Simulation summary

DFT-PBEsol predicts that AlGa3N2Sb2 [Cm] (at a pressure of 4.5 GPa) has a lattice constant a of 11.87 Å, a lattice constant b of 3.047 Å, a lattice constant c of 8.517 Å, a density of 6.394 g/cm³, a mean distance to the nearest neighbour of 2.127 Å and a shortest distance from Al to its first shell of neighbours of 1.917 Å. In the lab, unstrained TiFeO3 (LiNbO3-type, R3c) shows a = 5.124, c = 13.747 Å (hexagonal setting, synchrotron powder XRD). In the lab, unstrained TiFeO3 (wangdaodeite (LiNbO3 type), R3c) shows a density of 4.9 g/cm³. DFT-PBE predicts that TiFeO3 [R3c] (+1% biaxial strain in the (0001) plane) has a lattice constant a of 5.166 Å, a lattice constant c of 13.68 Å, a density of 4.780 g/cm³, a mean distance to the nearest neighbour of 1.945 Å, a shortest distance from Ti to its first shell of neighbours of 1.913 Å and a longest distance from Ti to its first shell of neighbours of 2.133 Å. DFT-r2SCAN predicts that TaNbN2 [P3m1] (at a pressure of 20 GPa) has a lattice constant a of 3.055 Å, a lattice constant c of 18.04 Å, a density of 10.32 g/cm³, a mean distance to the nearest neighbour of 1.936 Å, a shortest distance from N to its first shell of neighbours of 1.930 Å and a longest distance from N to its first shell of neighbours of 2.070 Å. DFT-PBE predicts that RbAsF6 (rubidium hexafluoroarsenate) [R-3] (remark: doubtful) has a lattice constant a of 5.667 Å, a lattice constant c of 15.55 Å and a mean distance from the Rb site to its 6 nearest neighbours of 2.973 Å. DFT-PBE gives ScInAl4N6 [Cm] (+1.5% biaxial strain parallel to (001)) a lattice constant a of 5.746 Å, a lattice constant b of 9.994 Å, a lattice constant c of 5.091 Å, a density of 3.995 g/cm³, a mean distance to the nearest neighbour of 1.956 Å and a shortest distance from N to its first shell of neighbours of 1.908 Å. DFT-PBE gives In2AsSb [P-4m2] a lattice constant a of 4.540 Å, a lattice constant c of 6.407 Å, a density of 5.360 g/cm³ and a mean distance to the nearest neighbour of 2.749 Å. As measured, ZnS (P63mc) has a = 3.811, c = 6.234 Å (wurtzite, artificial material, X-ray diffraction) and a density of 4.09 g/cm³ (wurtzite 2H, X-ray density). DFT-PBE gives wurtzite zinc sulfide a lattice constant a of 3.846 Å, a lattice constant c of 6.308 Å, a density of 4.004 g/cm³, a mean distance to the nearest neighbour of 2.357 Å, a shortest distance from S to its first shell of neighbours of 2.357 Å and a longest distance from S to its first shell of neighbours of 2.362 Å. DFT-PBEsol predicts that a sheet of BiSbTe3 has a lattice constant a of 4.279 Å, a lattice constant b of 7.426 Å, a mean distance to the nearest neighbour of 3.006 Å and a height between the outermost atoms of 7.435 Å. DFT-PBEsol gives Ta2W2NbC5 [C2] (at a pressure of 8 GPa) a lattice constant a of 6.387 Å, a lattice constant b of 5.105 Å, a lattice constant c of 6.538 Å, a density of 13.75 g/cm³, a mean distance to the nearest neighbour of 2.188 Å and a mean distance from the Nb site to its 6 nearest neighbours of 2.214 Å. Measurements on Rb2WO4 (C2/m) find a = 12.834, b = 6.283, c = 7.851 Å (290 K, neutron powder diffraction, on the paper's own axes). DFT-PBEsol predicts that Rb2WO4 (rubidium tungstate) [C2/m] (+0.75% biaxial strain parallel to (001)) has a lattice constant a of 12.86 Å, a lattice constant b of 6.296 Å, a lattice constant c of 7.818 Å, a density of 4.898 g/cm³, a mean distance to the nearest neighbour of 2.076 Å and a shortest distance from O to its first shell of neighbours of 1.782 Å. DFT-PBEsol gives GaAlPSb [R3m] a lattice constant a of 4.099 Å, a lattice constant c of 20.19 Å, a density of 4.230 g/cm³, a mean distance to the nearest neighbour of 2.444 Å, a shortest distance from Ga to its first shell of neighbours of 2.466 Å and a longest distance from Ga to its first shell of neighbours of 2.636 Å. DFT-PBE gives Ag2CuSn [Pmm2] (at a pressure of 15 GPa) a lattice constant a of 4.530 Å, a lattice constant b of 5.737 Å, a lattice constant c of 4.870 Å, a density of 10.44 g/cm³, a mean distance to the nearest neighbour of 2.771 Å and a shortest distance from Ag to its first shell of neighbours of 2.753 Å. PBE+D3(BJ) gives TaMoSe4 [P-3m1] a lattice constant a of 3.354 Å, a lattice constant c of 25.34 Å, a density of 7.978 g/cm³, a mean distance to the nearest neighbour of 2.562 Å, a shortest distance from Se to its first shell of neighbours of 2.542 Å and a longest distance from Se to its first shell of neighbours of 2.582 Å. DFT-PBEsol predicts that CoCu3 [Pm-3m] has a lattice constant a of 3.539 Å, a density of 9.346 g/cm³ and a mean distance to the nearest neighbour of 2.503 Å. As measured, FePt3 (Pm-3m) has a = 3.88 Å (L1_2) and a density of 18.42 g/cm³ (isoferroplatinum, calculated from X-ray cell). DFT-PBEsol gives L12 FePt3 (remark: not the ground state) a lattice constant a of 3.856 Å, a density of 18.57 g/cm³ and a mean distance to the nearest neighbour of 2.727 Å. PBE+U predicts that CrTaO4 (chromium tantalate) [I4_1md] has a lattice constant a of 6.671 Å and a lattice constant c of 6.111 Å. DFT-PBE predicts that TbP (terbium phosphide) [I4/mmm] has a lattice constant a of 4.029 Å, a lattice constant c of 5.693 Å, a density of 6.824 g/cm³ and a mean distance to the nearest neighbour of 2.846 Å. DFT-PBEsol gives SrCuFeO3 [P2/m] a lattice constant a of 5.758 Å, a lattice constant b of 3.425 Å, a lattice constant c of 8.736 Å, a density of 5.155 g/cm³, a mean distance to the nearest neighbour of 1.934 Å and a β of the conventional cell of 107.5 °. In the lab, unstrained SrTiO3 (Pm-3m) shows a density of 5.13 g/cm³ (specific gravity). DFT-PBE gives SrTiO3 (strontium titanate) [Amm2] (-2% biaxial strain parallel to (010)) a lattice constant a of 3.851 Å, a lattice constant b of 5.655 Å, a lattice constant c of 5.499 Å, a density of 5.088 g/cm³, a mean distance to the nearest neighbour of 2.055 Å and a shortest distance from Sr to its first shell of neighbours of 2.654 Å. DFT-r2SCAN gives Y3ScIn2N6 [Pmmm] (+3% biaxial strain parallel to (001)) a lattice constant a of 3.481 Å, a lattice constant b of 4.900 Å, a lattice constant c of 9.975 Å, a density of 6.104 g/cm³, a mean distance to the nearest neighbour of 2.395 Å and a shortest distance from N to its first shell of neighbours of 2.341 Å. As measured, NaBr (NaCl structure, Fm-3m) at ambient pressure has a density of 3.201 g/cm³ (298 K, X-ray density, X-ray diffraction). As measured, NaBr (rock-salt (B1), Fm-3m) at ambient pressure has a = 5.96 Å (298 K). DFT-r2SCAN predicts that rock-salt sodium bromide [Fm-3m] (at a pressure of 1.5 GPa) has a lattice constant a of 5.817 Å, a density of 3.472 g/cm³, a mean distance to the nearest neighbour of 2.909 Å, a shortest distance from Na to its first shell of neighbours of 2.909 Å, a longest distance from Na to its first shell of neighbours of 2.909 Å and a change in volume of -5.700 %. DFT-r2SCAN gives Sc3InAl2N6 [Cm] a lattice constant a of 12.08 Å, a lattice constant b of 3.393 Å, a lattice constant c of 7.893 Å, a density of 4.073 g/cm³, a mean distance to the nearest neighbour of 1.977 Å and a β of the conventional cell of 102.2 °. DFT (LDA) predicts that Sc3In2GaN6 [C2/m] has a lattice constant a of 10.03 Å, a lattice constant b of 4.462 Å, a lattice constant c of 6.324 Å, a density of 6.431 g/cm³, a mean distance to the nearest neighbour of 2.183 Å and a β of the conventional cell of 109.0 °. DFT-r2SCAN gives Ba2SnPbO6 [P4/mmm] (at 12 GPa) a lattice constant a of 4.113 Å, a lattice constant c of 8.236 Å, a density of 8.301 g/cm³, a mean distance to the nearest neighbour of 2.204 Å, a shortest distance from Ba to its first shell of neighbours of 2.884 Å and a longest distance from Ba to its first shell of neighbours of 2.936 Å.